Computed values

SbTeI [C2/m] / MS2 / formation energy: -0.22 eV/atom [measured: formation enthalpy -55.9 kJ/mol (at 298 K, by electromotive force measurements)]